Simulation summary

Task: estimate the PET-OMAD-S (machine-learned potential) result for CdAl4As4Te (space group R3m, no. 160).
Answer: average volume per atom 24.8 A^3/atom

Task: estimate the PBEsol result for Nb2GaAl3 (space group R-3m) (at 3 GPa).
Answer: mean density of states in a window of roughly ±0.2 eV centred on E_F 0.556 states/eV per atom

Q: What does HSE06 give for FeCo2NiN (space group P4/mmm, no. 123) (remark: without LO-TO splitting)?
A: The top zone-centre optical mode is 762 1/cm.

Q: What does WC give for Al4PAs3 (space group P3m1)?
A: The computed lowest direct band-gap energy E_dir is 1.764 eV.

Task: estimate the rev-vdW-DF2 result for NaIn2GaI4 (space group P2/m, no. 10).
Answer: computed lowest direct band-gap energy E_dir 1.430 eV

Q: What does LDA give for galena (PbS) (space group Fm-3m, no. 225) (-2% biaxial strain in the (111) plane)?
A: The average volume per atom is 24.6 A^3/atom.
Experiment gives unstrained PbS (Fm-3m) a volume of 25.86 Å³/atom (120 K, diffraction).

Task: estimate the LDA result for Ag2ZnSnS3Se (space group Cm, no. 8).
Answer: average volume per atom 22.4 A^3/atom

Task: estimate the HSE06 result for Ni2SnO4 (space group Fd-3m, no. 227) (remark: not the ground state).
Answer: maximum phonon frequency at Γ (simulation cell) 717.6 1/cm and maximum local spin moment 1.742 Bohr magnetons

Task: estimate the HSE06 result for LaTi2NiPd (space group I4mm, no. 107).
Answer: second-order elastic constant C33 111.5 GPa, second-order elastic constant C44 24.19 GPa, ν (Hill average) 0.365, polycrystalline longitudinal sound velocity 4.506 km s⁻¹, transverse elastic wave velocity in the polycrystal 2.080 km s⁻¹ and Debye temperature (elastic) 259.3 K

Q: What does PBEsol give for YCd2 (space group P6/mmm)?
A: The bulk resistivity × MFP, basal plane is 14.94 10⁻¹⁶ Ω m² and the ρλ product along [001] is 7.458 10⁻¹⁶ Ω m².

Task: estimate the r²SCAN result for ScInAl2N4 (space group R-3m, no. 166) (at 5 GPa).
Answer: lowest optical-branch frequency at the BZ center (negative for an imaginary mode) 125.0 1/cm and lattice thermal conductivity perpendicular to the c axis at room temperature 16.66 W/m·K

Task: estimate the PBEsol result for In2GaAuO6 (space group P-1, no. 2).
Answer: lowest optical-branch frequency at the BZ center (negative for an imaginary mode) 94.32 1/cm, mean clamped-ion dielectric constant 6.087 and orientationally averaged refractive index in the long-wavelength limit 2.467

Task: estimate the HISS result for PtIr3 (space group Cmmm, no. 65).
Answer: mean density of states in a window of roughly ±0.2 eV centred on E_F 0.765 states/eV per atom and mean carrier speed at the Fermi energy 6.283 10⁵ m/s

Q: What does HSE06 give for CsPbInCl6 (space group P312, no. 149) (-2.4% uniaxial strain along [11-20])?
A: The computed lowest direct band-gap energy E_dir is 4.800 eV, the strain energy per atom is 0.696 meV/atom and the uniaxial stress (+ tensile, − compressive) is -0.238 GPa.

Q: What does LDA give for Cd2Mg2STe3 (space group Pmm2, no. 25)?
A: The electron effective mass is 0.12 m₀.

Task: estimate the PBEsol result for Fe5Ni (space group P4/mmm, no. 123) (-1.5% uniaxial strain along [001]) (remark: not the ground state).
Answer: average volume per atom 10.9 A^3/atom